First-principles data

Within DFT-HSE06, Ga₉As₈N (space group P1) is found to have a formation energy from the elements of -0.37 eV atom⁻¹.

Within DFT-r2SCAN, Sc₄AlN₂Cl (space group P6₃/mmc) is found to have a formation energy from the elements of -1.54 eV atom⁻¹.

Ba₇Cu₈PtSi₁₆O₄₈ (space group P1) was studied in DFT-HSE06, where its formation energy from the elements equals -2.50 eV atom⁻¹.

Cu2ReO5 (space group C2/m) was studied in DFT-HSE06, where its formation energy from the elements equals -1.08 eV atom⁻¹.

Within DFT-r2SCAN, NbAs (space group Pmmn) is found to have a formation energy from the elements of -0.76 eV atom⁻¹.

Ir₄GaGe₄ (space group P4̄c2) was studied in DFT-r2SCAN, where its formation energy from the elements equals -0.34 eV atom⁻¹.

NiHf(BO₃)₂ (space group P2/c) was studied in r2SCAN+U, where its formation energy from the elements equals -2.72 eV atom⁻¹.

Within DFT-r2SCAN, LiHF₂ (space group R3̄m) is found to have a formation energy from the elements of -2.46 eV atom⁻¹. Experimentally, it has a formation enthalpy of -942.5 kJ/mol (298.15 K, National Bureau of Standards evaluation of thermochemical data).

Ba3Ge2N4 (space group C2/m) was studied in DFT-r2SCAN, where its formation energy from the elements equals -0.54 eV atom⁻¹.

Within r2SCAN+rVV10, La₂IrTe (space group R3̄m) is found to have a formation energy from the elements of -1.29 eV atom⁻¹.

TlBa2NbO6 (space group Fm-3m) was studied in DFT-r2SCAN, where its formation energy from the elements equals -2.60 eV atom⁻¹.

Within r2SCAN+rVV10, MgTiSnO₂(AsO₄)₂ (space group P1̄) is found to have a formation energy from the elements of -2.11 eV atom⁻¹.

Within DFT-r2SCAN, YMnTi₂O₆ (space group P4₂/nmc) is found to have a formation energy from the elements of -3.18 eV atom⁻¹.

Ba₅IrPtIn (space group Ima2) was studied in DFT-r2SCAN, where its formation energy from the elements equals -0.50 eV atom⁻¹.

Within DFT-r2SCAN, K₂Ba₃HgAs₂S₂ (space group P3̄m1) is found to have a formation energy from the elements of -1.31 eV atom⁻¹.

CsSi27Sb3 (space group Pmma) was studied in DFT-r2SCAN, where its formation energy from the elements equals -0.02 eV atom⁻¹.

Within vdW-DF3-opt2, CuNb8Si2S16F6 (space group R3m) is found to have a formation energy from the elements of -1.57 eV atom⁻¹.

BaCu2SiS4 (space group I-42m) was studied in DFT-r2SCAN, where its formation energy from the elements equals -1.04 eV atom⁻¹.

Within DFT-PBEsol, BeHfN₂ (space group P3m1) is found to have a formation energy from the elements of -1.35 eV atom⁻¹.

Within r2SCAN+rVV10, HgTe (space group Pmma) is found to have a formation energy from the elements of -0.09 eV atom⁻¹. Experiment gives HgTe (cubic, F-43m) a formation enthalpy of -32.2 kJ/mol, or -0.167 eV/atom (298 K).

ThCu₂Si₂ (space group I4/mmm) was studied in DFT-r2SCAN, where its formation energy from the elements equals -0.60 eV atom⁻¹.

BiMg₄Al₅Te₁₀ (space group P1) was studied in r2SCAN+rVV10, where its formation energy from the elements equals -0.67 eV atom⁻¹.

Within DFT-r2SCAN, TiPt₅Si (space group P4/mmm) is found to have a formation energy from the elements of -0.90 eV atom⁻¹.

Within r2SCAN+rVV10, TlTaF₈ (space group P1̄) is found to have a formation energy from the elements of -2.87 eV atom⁻¹.